Simulation summary

| formula | symmetry | case | functional | remark | result | measured |
|---|---|---|---|---|---|---|
| AgAuIn2N2I2 | C2 | - | PBE+D3(BJ) | - | mixing energy relative to AgInNI and AuInNI in the I212121 structure -8.624 meV per atom | - |
| TiSn3O8 | #156 | - | PBEsol | - | cell volume per atom 27.7 A^3/atom | - |
| B1 lead monoselenide | - | - | PBEsol | - | longitudinal wave speed c_L in a polycrystal 3.336 km/s; polycrystalline shear wave velocity 1.877 km/s; elastic-constant Debye temperature T_D 203.8 K | longitudinal speed of sound 3200 m/s (300 K, ultrasonic pulse-echo), transverse speed of sound 1760 m/s (NaCl type), Debye temperature 138 K (200 K, calorimetric) |
| Hf | P6/mmm | (0001) surface, 10.1 Å film | revPBE | doubtful: it includes the strain energy of another functional's geometry | surface energy γ 1.57 J m⁻² | - |
| Zr2GeSiO8 | I-4 | neutral Zr vacancy (site 1 of 2), 24-atom cell | PBEsol | - | total spin moment m_s of the cell 3.998 Bohr magnetons; maximum site-projected spin moment 0.499 Bohr magnetons | - |
| disilver selenide (Ag2Se) | #63 | (100)-oriented surface, thickness t = 9.2 Å | PBEsol | - | surface energy γ 0.24 J m⁻² | - |
| (001) B1 lead monotelluride surface | - | thickness t = 13.1 Å | HSE06 | - | conduction band minimum below the vacuum level 3.39 eV | PbTe (Fm-3m): electron affinity 4.6 eV (photoemission) |
| Ga6P5N | #157 | - | MACE-MPA-0 (machine-learned potential) | - | Voigt–Reuss–Hill shear modulus 41.12 GPa; Hill-averaged Young's modulus 104.2 GPa; highest Gamma-point phonon wavenumber of the calculated cell 408.5 cm-1; mixing energy relative to GaN and GaP in the P63mc structure 78.83 meV per atom; ν_H 0.267; H_V (empirical estimate) 6.209 GPa | - |